Q: What does AM05 give for VZrC2 [P-6m2]?
A: The volume is 12.7 Å³/atom.

Q: What does PBE0 give for AlBPSb [P3m1] (under uniaxial strain of +2.4% in the [0001] direction)?
A: The calculated smallest direct gap is 2.837 eV.

Measurements on Rh (Fm-3m) find a volume of 13.75 Å³/atom (diffraction).
Task: estimate the GFN1-xTB (tight binding) result for Rh.
Answer: volume 14.3 Å³/atom

Task: estimate the r2SCAN result for B2 ScCu (lattice fixed to that of ScPt).
Answer: density of states within about 0.2 eV of the Fermi level 0.657 states/eV per atom, Drude plasma energy (mean over directions) 5.434 eV and resistivity times mean free path, ρλ (mean over directions) 9.562 10⁻¹⁶ Ω m²